First-principles data

crystal, space group, system, method, remark, result, experimental value
WTe2, -, sheet, rev-vdW-DF2, -, CBM depth below vacuum 3.8 eV, -
In2Al4As4BiP, P3m1, 1 + 1 superlattice, r2SCAN, -, calculated E_g 0.0 eV, -
Co₂PdPtNi₄, P2/m, periodic 2/2 multilayer, PBEsol, -, density 11.62 g/cm³; average nearest-neighbor distance ⟨d_NN⟩ 2.534 Å; unit cell dimension a 4.384 Å; b-axis length 2.581 Å; cell length c 16.57 Å; lattice parameter β (conventional cell) 94.69 degrees, -
Cs₂IBr, Pmma, periodic 2/2 multilayer, PBEsol, -, calculated E_g 3.8 eV, -
matlockite-type BaFBr, -, -, PBE+SOC, -, atomic volume 26 Å3/atom, volume 25.20 Å³/atom (diffraction)
wurtzite CdSe, -, -, LDA, -, atomic volume 27 Å3/atom, volume 28.05 Å³/atom (diffraction)
Th₂N₂BrCl, P4mm, periodic 1/1 multilayer, LDA, -, calculated E_g 2.4 eV, -
InS, -, "sheet, two layers, parallel, S over In", revPBE+D3(BJ), -, CBM depth below vacuum 4.6 eV, -
TiSe₂, -, freestanding sheet, WC, -, CBM depth below vacuum 5.6 eV, -
CoO₂, -, "freestanding sheet, 180°-twisted bilayer, O-on-O stacking", LDA+U, -, E_vac − E_VBM 8.5 eV, -
ScGaN₂, P4/mmm, -, mBJ, -, calculated E_g 0.9 eV, -
CdMgZn2Se2S2, P-42m, 2 + 2 superlattice, PBE, -, electron effective mass m* 0.14 m₀, -
InGaAl₂N₄, P3m1, periodic 1/1 multilayer, PBEsol, -, density 5.144 g/cm³; average nearest-neighbor distance ⟨d_NN⟩ 1.929 Å; unit cell dimension a 3.223 Å; cell length c 10.57 Å; mean interatomic distance between gallium and its 4 nearest neighbouring atoms 1.964 Å; mean interatomic distance between indium and its 4 nearest neighbouring atoms 2.100 Å, -
Hf4CN, I-4m2, -, PBEsol, -, DOS near E_F (about ±0.4 eV) 0.448 states/eV per atom, -
BaAgBi, P6₃/mmc, -, PBE, -, unit cell dimension a 5.017 Å; cell length c 9.433 Å; density 7.336 g/cm³; average nearest-neighbor distance ⟨d_NN⟩ 3.176 Å; mean interatomic distance between silver and its 3 nearest neighbouring atoms 2.896 Å, "a = 4.942, c = 9.125 Å (293 K, diffraction)"
Fe4MnPtPd2, Pmmm, 1 + 1 superlattice, PBEsol, -, atomic volume 13 Å3/atom, -
MoSe₂, -, "freestanding sheet, bilayer, 180° twist, Se above a hollow site", r2SCAN, -, CBM depth below vacuum 4.0 eV, -
MgScAu₆, P3̄m1, periodic 2/2 multilayer, rev-vdW-DF2, -, DOS near E_F (about ±0.4 eV) 0.461 states/eV per atom, -
TiWCo₄Al₂, P4/mmm, periodic 1/1 multilayer, rSCAN, -, DOS near E_F (about ±0.4 eV) 0.395 states/eV per atom; spin polarization near the Fermi level 82.54 %; maximum atom-resolved spin moment 1.156 μB, -
VPO3, -, "sheet, two layers, parallel, O over a deeper O", LDA, "doubtful: the cells may be in different spin or electronic states, so their differences needn't come from the stated change", E_vac − E_VBM 5.3 eV, -
Ga₂PSb, P4̄m2, -, PET-OMat-S+D3(BJ) (machine-learned potential), -, atomic volume 24 Å3/atom, -
SnGeSe₂, Cmc2₁, -, PBE0@PBE, -, calculated E_g 0.6 eV, -
ZnSiS3, Cc, -, PBEsol, doubtful, harmonic mean of the directional hole effective masses 1.418 m₀, -
NiCoSi, Pnma, -, PBE, doubtful: it includes the strain energy of another functional's geometry, ΔE_f -0.5 eV per atom, -
SnGeC2, P-4m2, -, HSE06@PBE, -, calculated E_g 2.1 eV, -
FePdNiPt, P4/mmm, periodic 2/2 multilayer, WC, -, magnetization M 1.1 Bohr magnetons per atom, -
NbSb2, C2/m, -, PBEsol, -, atomic volume 22 Å3/atom, volume 22.35 Å³/atom (diffraction)
InGaSeTe, -, "freestanding sheet, two monolayers stacked with a 180° twist, selenium above tellurium", PBE0@PBE, -, calculated lowest direct band-gap energy E_dir 1.415 eV, -
NbMoSe₄, Cm, -, optB88-vdW, doubtful, DOS near E_F (about ±0.4 eV) 0.515 states/eV per atom, -
TaS2, -, sheet, PBE+rVV10L, -, vacuum work function 5.9 eV, -
Ta₂NbCrP₄, Pmn2₁, periodic 2/2 multilayer, PBEsol, doubtful: it includes the strain energy of another functional's geometry, ΔE_f -0.9 eV per atom, -
BiFeO₃, R3c, -, PBE+U, not the ground state, magnetization M 1.0 Bohr magnetons per atom, "BiFeO3 (perovskite): saturation moment per atom 0.01 μB (in a saturating field, 5 K, weak ferromagnetism of canted antiferromagnet, epitaxial film, SQUID magnetometry)"